SnGeSi6 [P-42m] by PBE -> unit cell dimension a 5.645 Å, c-axis length 5.653 Å, theoretical density 3.317 g cm⁻³, nearest-neighbor distance averaged over all atoms 2.423 Å, minimum first-shell distance around Sn 2.552 Å, longest Sn–neighbour distance in the first coordination sphere 2.552 Å
HfSi7C8 [P3m1] by PBE -> effective mass of electrons 0.49 mₑ
WMo3S8 [Cm], +1% uniaxial strain along [001] by PBE+D3(BJ) -> longest S–neighbour distance in the first coordination sphere 2.416 Å, average strain perpendicular to the loading direction -0.215 %
InAlPAs [Pmm2] by PBE0 -> calculated minimum direct band gap 2.289 eV
W4Se7Te [P3m1], +3% biaxial strain in the (0001) plane, other dimensions held by GFN1-xTB (tight binding) -> hole effective mass (harmonic mean over directions) 0.682 mₑ, strain energy 20.04 meV per atom, average in-plane stress (tensile positive) 5.323 GPa
Sn3S2Se4, sheet, +0.8% biaxial strain in its plane by PBEsol -> hole effective mass (harmonic mean over directions) 0.403 mₑ, strain energy 1.109 meV per atom, mean normal membrane stress (tension positive) 0.652 N/m
Ba10InAl10Pb [Pmm2] by MACE-MPA-0 (machine-learned potential) -> GH 17.41 GPa, VRH-averaged elastic modulus E 43.60 GPa, Poisson's ratio (Voigt–Reuss–Hill average) 0.252, longitudinal wave speed cL in a polycrystal 3.412 km s⁻¹, shear sound speed (polycrystalline) 1.964 km s⁻¹, Debye characteristic temperature from elastic data 202.7 K
CsNiBF6 [Imma] by r²SCAN -> magnetization M 0.00 μB/atom
Ni3AuCu2Sn2 [Pm], +1.2% biaxial strain in the (001) plane by PBEsol -> near-Fermi-level density of states (DOS, window half-width ≈ 0.2 eV) 0.533 states/eV per atom, strain energy 2.379 meV per atom, average in-plane stress (tensile positive) 2.329 GPa
AlSb (aluminum antimonide) [F-43m], +1.6% biaxial strain in the (001) plane by TPSS -> volume per atom 30.4 Å^3/atom [lab value: unstrained AlSb (F-43m): volume 28.86 Å³/atom (diffraction)]
Ag4Ga4SSe7 [Pm] by rev-vdW-DF2 -> volume per atom 24.3 Å^3/atom
YLuSe2F2 [R-3m] by PBE -> effective mass of electrons 0.52 mₑ